First-principles data

Formula; Symmetry; Case; Functional; Remark; Result; observed
Li8SeS3; Pm-3m; -; PBE; -; calculated energy band gap 3.09 eV; -
LiCuS; P63/mmc; +2% biaxial strain in the (0001) plane; r2SCAN; without LO-TO splitting; maximum zone-center phonon frequency (no LO-TO splitting) 356 cm⁻¹; -
CoIrNi2Si4; Pm; -; GFN1-xTB (tight binding); -; "isotropic shear modulus μ (Hill approximation) 51.85 GPa; Young's modulus E in the Hill approximation 137.0 GPa"; -
CoNiSi4; P4/mmm; +1% biaxial strain in the (001) plane; GFN1-xTB (tight binding); -; "strain energy per atom 1.025 meV per atom; average in-plane normal stress (+ tensile, − compressive) 1.287 GPa"; -
fluorite-type nickel disilicide; -; -; PW91; -; atomic volume 13.5 Å^3/atom; volume 13.17 Å³/atom (diffraction)
ordered Ba0.5Sr0.5O; R-3m; P2/m-ordered; WC; doubtful: it includes the strain energy of another functional's geometry; energy difference ΔE with respect to the R-3m ordered configuration -0.008 meV per atom; -
Li2ZrWO6 (lithium zirconium tungsten oxide); R3; -; PBEsol; -; harmonic average of the effective mass of holes over crystal directions 2.220 mₑ; -
RuNi3Cu2Al4; P3m1; -; AM05; -; D(E) averaged from about 0.2 eV below to about 0.2 eV above EF 0.489 states/eV per atom; -
AlInB2N4; Pm; (010) plane strained biaxially by +1%; PET-OMat-S (machine-learned potential); -; atomic volume 10.7 Å^3/atom; -
dicalcium nitride; R-3m; -; PBE+D3(BJ); -; "D(E) averaged from about 0.2 eV below to about 0.2 eV above EF 0.312 states/eV per atom; Fermi velocity averaged over the Fermi surface 4.437 10⁵ m/s"; -
TiMgPBr; Pmm2; -; PBEsol; -; "density 3.034 g cm⁻³; mean NN distance 2.457 Å; lattice parameter a 3.985 Å; b-axis lattice constant 4.275 Å; cell length c 5.880 Å; mean distance d_avg of the 4 nearest atoms from the Ti site 2.516 Å"; -
LiAuO (lithium gold oxide); I4/mmm; -; PBEsol; -; calculated energy band gap 0.94 eV; -